Calculated properties

Task: estimate the r2SCAN meta-GGA result for Ta2VPt (No. 131).
Answer: ε″ (interband, 0.5 eV) 101, ε″ (interband, 0.75 eV) 65, ε″ (interband, 1 eV) 57, ε″ (interband, 1.25 eV) 48, ε″ (interband, 1.5 eV) 39 and ε″ (interband, 2 eV) 34

Q: What does r2SCAN meta-GGA give for MgZr2Rh3 (No. 123)?
A: The formation enthalpy is -0.81 eV atom⁻¹.

Q: What does r2SCAN meta-GGA give for Sc3Ir2PdAl3 (No. 189)?
A: The formation enthalpy is -0.95 eV atom⁻¹.

Task: estimate the r2SCAN+U result for CdGaCrO4 (No. 74).
Answer: average spin moment per Cr atom including induced moments 3 μ_B

Q: What does r2SCAN meta-GGA give for Li2Lu3Ge3 (Cmcm)?
A: The Lu 5d orbital occupancy per atom is 2.1, the mean energy of the filled lutetium 5d states measured from the Fermi level is -2.49 eV, the Lu 4f orbital occupancy per atom is 14, the mean energy of the filled lutetium 4f states measured from the Fermi level is -5.25 eV, the Ge 4s orbital occupancy per atom is 1.3 and the mean energy of the filled germanium 4s states measured from the Fermi level is -8.65 eV.

Q: What does r2SCAN meta-GGA give for Sc5Mg4 (I4/mmm)?
A: The formation enthalpy is 0.01 eV atom⁻¹.

Task: estimate the r2SCAN+rVV10 result for La(H2PO2)3·H2O (No. 2).
Answer: ∂Eg/∂p 46.4 meV/GPa, computed bandgap volume deformation potential αV -1.13 eV, computed V(∂Eg^dir/∂V) -1.24 eV and bulk modulus 24.3 GPa

Q: What does r2SCAN+rVV10 give for LaGd3O4Br4 (No. 38)?
A: The me* is 8.00 m_e.

Q: What does r2SCAN+rVV10 give for FrFe2S3 (Cmcm)?
A: The size of the spin moment per iron atom with spin-orbit interaction included is 3.09 μ_B.

Q: What does r2SCAN meta-GGA give for Ca2Fe2Si2C (No. 12)?
A: The principal EFG component Vzz at the Ca site is 0.23 ×10²¹ V/m², the asymmetry parameter η of the Ca EFG tensor is 0.80, the Ca quadrupolar coupling constant CQ (absolute value) is 0.228 MHz, the frequency of the uppermost Ca NQR line is 0.045 MHz, the principal EFG component Vzz at the Fe site is -1.17 ×10²¹ V/m² and the asymmetry parameter η of the Fe EFG tensor is 0.88.

Q: What does r2SCAN meta-GGA give for YSc2HfRh4 (No. 166)?
A: The electronic density of states at the Fermi level N(EF) is 0.61 per eV per atom.

Task: estimate the r2SCAN meta-GGA result for Pt7Ge2B2 (No. 65).
Answer: average Bader charge of Pt -0.31 e, average Bader charge of Ge 0.69 e and average Bader charge of B 0.40 e

Task: estimate the HSE06 hybrid DFT result for PdSe2 (No. 64).
Answer: computed electronic band gap 0.00 eV
Experiment gives PdSe2 (layered pentagonal, Pbca) a band gap of 0.49 eV (300 K, photoconductor spectral response).

Q: What does r2SCAN meta-GGA give for KCaBiF6 (P-6)?
A: The formation enthalpy is -3.26 eV atom⁻¹.

Task: estimate the r2SCAN meta-GGA result for ZrV2P (No. 63).
Answer: shear modulus 110 GPa, Young's modulus E 272 GPa, Poisson's ratio ν 0.24, ρ 6.13 g cm⁻³, bulk modulus 175 GPa and Ranganathan–Ostoja-Starzewski anisotropy index 0.04

Task: estimate the r2SCAN meta-GGA result for Sr2NiCuGa2 (No. 72).
Answer: 4d-projected local density of states at the Fermi level per eV per strontium atom 0.68, 3d-projected local density of states at the Fermi level per eV per nickel atom 0.71, 3d-projected local density of states at the Fermi level per eV per copper atom 0.12, 4s-projected local density of states at the Fermi level per eV per gallium atom 0.040 and 4p-projected local density of states at the Fermi level per eV per gallium atom 0.81